Calculated properties

compound	space group	case	theory	remark	result	lab value
Cs2SrCdCl6	Fm-3m	-	GW (G0W0@PBE)	-	calculated widest gap near the Fermi level 6.639 eV; calculated gap between filled and empty levels 6.639 eV	-
CaLa2Zn (110) surface	P4mm	slab thickness = 7.7 Å	r²SCAN+SOC	-	surface energy 0.68 J/m2	-
Co3Ru3Ge2Si	P-62m	-	DFT-r2SCAN	-	magnetic moment 0.75 μB/atom	-
Y3PtZn2	P-3m1	-	PET-OMAD-S (machine-learned potential)	without LO-TO splitting	highest zone-center phonon 174 cm-1	-
Cd8SSe3Te4	P3m1	chlorine-on-selenium substitution (Cl(Se)) (site 2 of 3), 1/9 substitution	DFT-PBEsol	-	substitution energy 0.27 eV	-
In2HfO5	-	(001) film, about 11 Å thick (on the ordered crystal's own axes), with V for the outermost In	TASK	-	electron affinity 3.30 eV	-
tellurobismuthite (Bi2Te3)	-	selenium-on-bismuth substitution (Se(Bi)), 12.5% Se doping	DFT-HSE06	-	calculated widest gap near the Fermi level 0.399 eV; calculated gap between filled and empty levels 0.000 eV	undoped Bi2Te3 (rhombohedral tetradymite, R-3m): band gap 0.17 eV
MgLa3Al2	P-3m1	Sr substituting for La (next to 4 Al and 4 Mg), 1 in 18	OFR2	doubtful: it includes the strain energy of another functional's geometry	substitution energy 0.50 eV	-
CoNi	R-3m	-	MEAM (force field)	-	volume 11.0 Å³/atom	-
BiSF	Pnma	isolated sheet, number of layers: 3	HISS+SOC	-	calculated smallest direct gap 2.450 eV; hole mass (harmonic mean over directions) 3.840 m_e	-
PdNiIn3	P-3m1	(11-20) surface, 8.9 Å film	DFT-HSE06	-	calculated band gap 0.00 eV	-
SrHfP2 (11-20) surface	R3m	slab thickness = 9.6 Å	DFT (LDA)	-	calculated band gap 0.00 eV	-
PtTa2S2Se4	-	P substituting for Se (3-fold site) in a sheet, 25% P	SOGGA	-	density of states within about 0.4 eV of the Fermi level 0.361 states/eV per atom	-
CoPt4Ni3Si4	Pm	-	DFT-r2SCAN	-	lattice constant a 5.869 Å; lattice constant b 3.682 Å; lattice constant c 7.022 Å	-
MgCdZnS3	Imm2	-	DFT-r2SCAN	-	formation energy -1.13 eV/atom	-
CsClF	I4/mmm	(110) surface, 12.0 Å film	HISS	-	calculated band gap 5.83 eV	-